[r²SCAN] Al2CdAg8 (C2/m): enthalpy of formation = -0.04 eV per atom
[HSE06] cubic Pb2ScTaO6 (Fm-3m): enthalpy of formation = -2.39 eV per atom
[r²SCAN] Hf5Sb3 (P63/mcm), (21-30)-oriented surface: work function = 4.20 eV
[r²SCAN+rVV10] CsCuPdS5 (P21/m): enthalpy of formation = -0.56 eV per atom
[DD-r²SCANH] Al2CS (R-3m): DD-r2SCANH minimum direct gap minus fundamental gap = 0.68 eV
[DD-RSH-CAM, as a correction to r²SCAN] CaSnO3 (calcium stannate) (R-3), (0001)-oriented surface: DD-RSH-CAM electron affinity = -0.26 eV, DD-RSH-CAM ionization potential of the most stable surface = 6.13 eV; vs expt.: CaSnO3 (Pnma): ionisation energy = 8.305 eV (film, 12 nm, in situ UPS)
[HSE06] InAuSe2 (Fdd2): calculated bandgap = 2.13 eV
[the study of adsorption in HSE06 (starting from r²SCAN's structures)] Ru2MgSi (Cmcm), (010)-oriented surface: E_ads of CO (HSE06) = -2.211 eV
[HSE06] chalcopyrite silver aluminium sulfide (I-42d): calculated lowest direct bandgap = 3.21 eV, calculated band gap including spin-orbit coupling = 3.20 eV; vs expt.: band gap = 3.13 eV (single crystal, room-temperature gap)
[r²SCAN] Ga4MgNa (Immm): net spin moment = 0.00 Bohr magnetons per atom
[r²SCAN] CuPt3Y2 (R-3m): net spin moment = 0.00 Bohr magnetons per atom
[the study of a defect (r²SCAN+rVV10, along one configuration coordinate)] Ag2ZnC2O6 (R-3), point defect N_O: HR factor of the defect = 8.8, room-temperature linewidth of the acceptor emission band = 0.561 eV
[r²SCAN+rVV10] PtTe2 (platinum ditelluride) (P-3m1): density = 9.97 g/cm3, E_hull (compound itself excluded from the hull) = -80 meV/atom, atomization energy per atom = 4.14 eV per atom, density of states at the Fermi energy = 0.40 per eV per atom; vs expt.: density = 10.16 g/cm³ (moncheite)
[HSE06] Ca5Al2Si2N8 (Pbcn): calculated bandgap = 4.01 eV
[r²SCAN] C15 Co2Zr (Fd-3m): largest local moment = 1.39 Bohr magnetons, Js = 0.56 T, magnitude of the spin polarisation of the Fermi-level density of states = 33 %, lowest energy among non-FM spin configurations, referenced to FM = 47 meV per magnetic atom
[r²SCAN] Ni3MnGe2 (P63/mmc): density = 8.41 g/cm3, E_hull (compound itself excluded from the hull) = 30 meV/atom, atomization energy per atom = 4.42 eV per atom, density of states at the Fermi energy = 0.56 per eV per atom